At the HSE level, ThRh₃ in Pm-3m shows a formation enthalpy of -0.86 eV atom⁻¹. Experiment gives it a formation enthalpy of -241 kJ/mol, or -0.625 eV/atom (high-temperature direct synthesis calorimetry).